DFT results

Q: What does r2SCAN give for MgZr3N (Pmmm, No. 47) (-3.6% [100] uniaxial strain) (remark: without LO-TO splitting)?
A: The top optical phonon is 599 cm⁻¹.

Task: estimate the PET-OMAD-S (machine-learned potential) result for Cu2ZnSnSe2Te2 (Fmm2, No. 42) (remark: without LO-TO splitting).
Answer: top optical phonon 203 cm⁻¹

Q: What does r2SCAN give for Cu4S3O (I-42m, No. 121) (at 5 gigapascals) (remark: without LO-TO splitting)?
A: The top optical phonon is 427 cm⁻¹.

Task: estimate the SevenNet-0 (machine-learned potential) result for Cr3Al (Fm-3m) (remark: without LO-TO splitting).
Answer: top optical phonon 324 cm⁻¹

Task: estimate the HSE06 result for SrZrAu2 (P4/mmm, No. 123) (in the SrZrPd2 lattice) (remark: without LO-TO splitting).
Answer: top optical phonon 166 cm⁻¹

Task: estimate the r2SCAN result for Ta3W2Co (P4/mmm, No. 123) (in the Ta3W2Mo lattice) (remark: without LO-TO splitting).
Answer: top optical phonon 200 cm⁻¹

In experiments on CaZrF6 (Fm-3m), the highest zone-centre phonon is 637 cm⁻¹ (powder, 295 K, micro-Raman).
Task: estimate the r2SCAN result for CaZrF6 (Cmme) (remark: without LO-TO splitting).
Answer: top optical phonon 594 cm⁻¹

Task: estimate the PBEsol result for TlScF6 (R-3, No. 148) (at 5 gigapascals) (remark: without LO-TO splitting).
Answer: top optical phonon 574 cm⁻¹

Q: What does PET-OMAD-S (machine-learned potential) give for RuAsSe (P21/c, No. 14) (remark: without LO-TO splitting)?
A: The top optical phonon is 305 cm⁻¹.

Task: estimate the r2SCAN result for NaAgAl2S2Te2 (C2, No. 5) (remark: without LO-TO splitting).
Answer: top optical phonon 430 cm⁻¹

Q: What does r2SCAN give for Ag10InSn (C2/m, No. 12) (under biaxial strain of +1.5% in the (001) plane) (remark: without LO-TO splitting)?
A: The top optical phonon is 158 cm⁻¹.

Task: estimate the PBEsol result for MgY2SiO6 (I4/m, No. 87) (in the MgLa2SiO6 lattice) (remark: without LO-TO splitting).
Answer: top optical phonon 719 cm⁻¹

Q: What does PBEsol give for ordered Ta0.8Nb0.2W (P4/mmm, No. 123) (remark: without LO-TO splitting)?
A: The top optical phonon is 245 cm⁻¹.

Task: estimate the PET-OMAD-S (machine-learned potential) result for Heusler YPd2Sn (at 10 gigapascals) (remark: without LO-TO splitting).
Answer: top optical phonon 199 cm⁻¹

Q: What does r2SCAN give for LaFe2C2 (I4/mmm, No. 139) (under biaxial strain of +1.5% in the (001) plane) (remark: without LO-TO splitting)?
A: The top optical phonon is 593 cm⁻¹.

Task: estimate the PBEsol result for Y2Ir2In (Immm, No. 71) (under biaxial strain of +1.5% in the (100) plane) (remark: without LO-TO splitting).
Answer: top optical phonon 193 cm⁻¹

Q: What does LDA give for Cu2HgTiSe4 (I-42m, No. 121) (remark: without LO-TO splitting)?
A: The top optical phonon is 334 cm⁻¹.

Task: estimate the PBEsol result for SrPtGa2Si (I4mm, No. 107) (remark: without LO-TO splitting).
Answer: top optical phonon 330 cm⁻¹

Task: estimate the r2SCAN result for GeCu2O4 (C2/c, No. 15) (remark: without LO-TO splitting).
Answer: top optical phonon 779 cm⁻¹

Task: estimate the SevenNet-0 (machine-learned potential) result for CoRuAu2 (I-4m2) (on the lattice of RuRhAu2) (remark: without LO-TO splitting).
Answer: top optical phonon 140 cm⁻¹

Q: What does r2SCAN give for low-pressure magnesium boron nitride (remark: without LO-TO splitting)?
A: The top optical phonon is 1849 cm⁻¹.

Q: What does SevenNet-l3i5 (machine-learned potential) give for MgZn3Se4 (P-4m2) (remark: without LO-TO splitting)?
A: The top optical phonon is 303 cm⁻¹.

Q: What does r2SCAN give for B3 beryllium sulfide (remark: without LO-TO splitting)?
A: The top optical phonon is 564 cm⁻¹.

In experiments on unstrained S (Fddd), the highest zone-centre phonon is 477 cm⁻¹ (the highest of the modes with A_g symmetry, below 20 K, by vibrational spectroscopy).
Q: What does LDA give for sulfur (S) (P3221, No. 154) (uniaxial [0001] strain of +1.5%, laterally clamped) (remark: doubtful: it relaxed to a cell whose proportions differ from the given one's by over 8%; without LO-TO splitting)?
A: The top optical phonon is 487 cm⁻¹.

Task: estimate the rigid-ion Morse (force field) result for Mg3ZnSn2O8 (P-3m1, No. 164) (remark: without LO-TO splitting).
Answer: top optical phonon 805 cm⁻¹

Q: What does PBEsol give for V2Co (I4/mcm, No. 140) (in the Ta2Co lattice) (remark: without LO-TO splitting)?
A: The top optical phonon is 273 cm⁻¹.

Q: What does PBEsol give for SrGaN (P4/nmm, No. 129) (uniaxial [100] strain of -3%, laterally clamped) (remark: without LO-TO splitting)?
A: The top optical phonon is 679 cm⁻¹.

Task: estimate the PBEsol result for PbGe8Si3 (P3m1, No. 156) (remark: without LO-TO splitting).
Answer: top optical phonon 379 cm⁻¹

Q: What does HSE06 give for C54 TiGe2 (Fddd) (-1.5% uniaxial strain along [001]) (remark: without LO-TO splitting)?
A: The top optical phonon is 339 cm⁻¹.

Task: estimate the PBEsol result for K2PtS2 (Immm, No. 71) (under biaxial strain of +1% in the (010) plane) (remark: without LO-TO splitting).
Answer: top optical phonon 349 cm⁻¹

Task: estimate the PBEsol result for MnCoZn4 (P4/mmm, No. 123) (remark: without LO-TO splitting).
Answer: top optical phonon 262 cm⁻¹

Q: What does PBEsol give for Ru2AgCu3 (Amm2, No. 38) (at 1.5 gigapascals) (remark: without LO-TO splitting)?
A: The top optical phonon is 242 cm⁻¹.